calcium sulfate (CaSO₄) (F4̄3m); PBE0@PBE; theoretical smallest direct gap: 7.447 eV
Al₂PSb (R3m); PBE; theoretical smallest direct gap: 0.355 eV
rutile-type silica, (1 0 0) surface, 10.6 Å film; LDA; theoretical smallest direct gap: 4.877 eV; vs experiment: bulk SiO2 (P42/mnm): optical gap 8.75 eV (single crystal, 290 K, optical absorption threshold)
NbTaNa₂O₆ (R3̄), (112̄0) surface, 11.1 Å film; PBE; theoretical smallest direct gap: 2.896 eV
InGaO₃ (R3̄), (0001) surface, 9.4 Å film; LDA; theoretical smallest direct gap: 1.938 eV; vs experiment: bulk InGaO3 (β-Ga2O3 type, C2/m): band gap 3.3 eV (approximate)
Al₂GaSb₃ (P3m1), (112̄0) surface, 8.7 Å film; PBE; theoretical smallest direct gap: 1.112 eV
ZrSeS₂ (Pm), sheet, 1 layer; r²SCAN+rVV10; theoretical smallest direct gap: 1.233 eV
MgZn3O4 (Cm); PBE+D3; theoretical smallest direct gap: 1.299 eV; vs experiment: Mg0.25Zn0.75O (alloy, wurtzite, P63mc): band gap 3.8 eV (film, 300 K, optical absorption)
BeCl2 (P-3m1), sheet, 1 layer; HSE06; theoretical smallest direct gap: 7.784 eV
2H-tungsten ditelluride; HSE06@PBE; theoretical smallest direct gap: 1.508 eV
ZrHf₂S₆ (C2/m); GLLB-SC; theoretical smallest direct gap: 1.919 eV
SiS2 (P21/c), sheet, 1 layer; PBE+D3; theoretical smallest direct gap: 3.313 eV
3R-ZrCl2 (R3m), sheet, 5 layers; HSE06@PBE; theoretical smallest direct gap: 2.028 eV
WSiC₂ (R3m), (112̄0) surface, 6.2 Å film; PBEsol (remark: doubtful: the gap is so narrow that the bands may be crossed or inverted); theoretical smallest direct gap: 0.308 eV
LiNaH₄N₂ (Fdd2); HSEsol; theoretical smallest direct gap: 3.593 eV
HZO (HfZrO₄) (Cmmm), (1 0 0) surface, 13.7 Å film; PBEsol; theoretical smallest direct gap: 3.717 eV
gallium niobate (GaNbO₄) (I4̄m2); HSE06@PBE; theoretical smallest direct gap: 4.047 eV
SnS2 (I-42d), (110) surface, 7.8 Å film; HSE06@PBE; theoretical smallest direct gap: 2.740 eV; vs experiment: bulk SnS2 (CdI2 type, P-3m1): smallest direct gap 2.88 eV (single crystal, forbidden direct transitions, optical absorption)
BAs (P-6m2); HSE06@PBE; theoretical smallest direct gap: 1.082 eV; vs experiment: BAs (zinc blende, F-43m): smallest direct gap 4.12 eV (300 K, spectroscopic ellipsometry)
diamond cubic silicon, (0 0 1) surface, 8.2 Å film, hydrogen-capped; HSE06; theoretical smallest direct gap: 2.178 eV; vs experiment: bulk Si (Fd-3m): smallest direct gap 3.5 eV (298 K, at zone centre)
germanane (germanium monohydride) (P3̄m1), sheet, 1 layer; r²SCAN+rVV10; theoretical smallest direct gap: 1.575 eV
WSeTe (P-3m1); GLLB-SC; theoretical smallest direct gap: 1.575 eV
B₂AsSb (R3m), (112̄0) surface, 3.5 Å film; HSE06; theoretical smallest direct gap: 2.189 eV
magnesium telluride (MgTe), (10-10) film, about 12 Å thick, with Se for the outermost Te; LAK; theoretical smallest direct gap: 3.223 eV
ZrHfS₂Se₂ (C2/m), sheet, 2 layers; optB86b-vdW; theoretical smallest direct gap: 0.429 eV
Ga₃PAs₂ (Imm2), (1 0 0) surface, 3.9 Å film; PBEsol; theoretical smallest direct gap: 1.758 eV
BiSbSe₂Te (R3m), sheet, 2 layers; HSE06; theoretical smallest direct gap: 1.096 eV; vs experiment: bulk BiSbSe2Te (tetradymite solid solution, R-3m): band gap 0.3 eV (77 K, scanning tunneling spectroscopy)
rhombohedral lanthanum gallate, (112̄0) surface, 5.5 Å film; revPBE+D3(BJ); theoretical smallest direct gap: 3.220 eV; vs experiment: bulk LaGaO3 (orthorhombic perovskite, Pnma): band gap 4.4 eV
chalcopyrite magnesium germanium phosphide; HSE06@PBE; theoretical smallest direct gap: 2.101 eV; vs experiment: MgGeP2 (sphalerite, F-43m): band gap 2.0 eV
Ga2Al2P3As (Cm), (010) surface, 5.9 Å film; HSE06@PBE; theoretical smallest direct gap: 1.184 eV
SnGe2STe2 (Cm), (010) surface, 8.4 Å film; HSE06@PBE; theoretical smallest direct gap: 1.391 eV
Ag₂BaS₂ (P3̄m1); r²SCAN+D4; theoretical smallest direct gap: 1.341 eV